Simulation summary

Crystal	Symmetry	System	Method	Remark	Volume [Å³ per atom]	lab value
Ag2AlGaO4	P2/m	-	SevenNet-0 (machine-learned potential)	-	12.0	-
Mg3InN3	P6_3/mmc	-	optB88-vdW	-	15.1	-
MgV2O2F8	C2/m	-	PET-OMAD-S+D3(BJ) (machine-learned potential)	-	13.9	-
VMo2PtTe8	P2/m	-	r²SCAN+rVV10	-	26.6	-
CS2	Cmce	at 1.5 GPa	DFT-LDA	-	19.7	-
CaAg6Ge2	P4/mmm	-	DFT (PBEsol)	-	18.5	-
TaTi2S4Se2	P3m1	-	rev-vdW-DF2	-	20.5	-
Sn2HfF8	C2/m	+1.5% biaxial strain in the (001) plane	SCAN+rVV10	doubtful: it relaxed to a cell whose proportions differ from the given one's by over 8%	16.4	-
C12H8Br2AgN4	P-1	-	r²SCAN+D3(BJ)	-	12.3	-
Cs2Ca2H2Cl3F	C2/m	-	hybrid DFT (HSE06)	-	26.0	-
InGa3P2As2	Cm	-	DFT (PBEsol)	-	22.6	-
CsIrF6	R-3m	uniaxial [0001] strain of +1.5%	DFT (PBEsol)	-	18.5	-
Mg3HgTi4N8	P1	-	DFT (r2SCAN)	-	12.9	-
CuPtNi2Al2	Amm2	-	EAM (force field)	-	13.2	-
CoPd3Ni4	P4/mmm	-	DFT (r2SCAN)	-	12.4	-
NaCl-type indium monoselenide	-	under 1.5 GPa	PET-MAD-S 1.6 (machine-learned potential)	-	24.6	-
CAl4Cl6O	R3m	-	DFT-LDA	-	23.5	-
Nb2Pt3	I4/mmm	-	optB88-vdW	-	16.3	-
La2Y2In2O	I4/mmm	-	DFT (PBEsol)	-	26.4	-
Cs2KIrO6	Fm-3m	-	MACE-MPA-0 (machine-learned potential)	-	19.2	-
FeCo3Ni4	Immm	+0.8% biaxial strain in the (100) plane	EAM (force field)	-	11.1	-
Zr4BN3	Pm-3m	at 4 GPa	DFT (r2SCAN)	-	12.4	-
MoCo4Al5	P4/mmm	(001) biaxial strain, ε = +2.4%	r²SCAN+SOC	-	12.3	-
K2TlScCl6	P4/mmm	-	PET-OMAD-S (machine-learned potential)	-	31.7	-
kyanite (Al2SiO5)	P-1	+1% biaxial strain in the (001) plane	DFT (PBEsol)	-	9.4	unstrained Al2SiO5 (P-1): volume = 9.17 Å³/atom (diffraction)
AgBi2S3Cl	P2_1/m	(001) biaxial strain, ε = -1%	DFT (PBEsol)	-	22.4	unstrained AgBi2S3Cl (P21/m): volume = 23.39 Å³/atom (diffraction)
RbTe	P-62m	under 2 GPa	CHGNet 0.3.0 (machine-learned potential)	doubtful	40.6	-
Cd4HgO5	I4/m	-	MACE-MPA-0 (machine-learned potential)	-	13.9	-
Ge3Sc2Se3Te3	R3m	under 2 GPa	r²SCAN+rVV10	-	24.9	-
Cu2ZnCdGa2S6	P1	(001) biaxial strain, ε = -2.4%	DFT (PBEsol)	-	18.8	-
NaInHfF6	P312	-	DFT (PBEsol)	-	18.3	-
Sn2Sb2Te3S2	Cm	(100) biaxial strain, ε = -4.5%	PET-MAD-S 1.6 (machine-learned potential)	-	29.7	-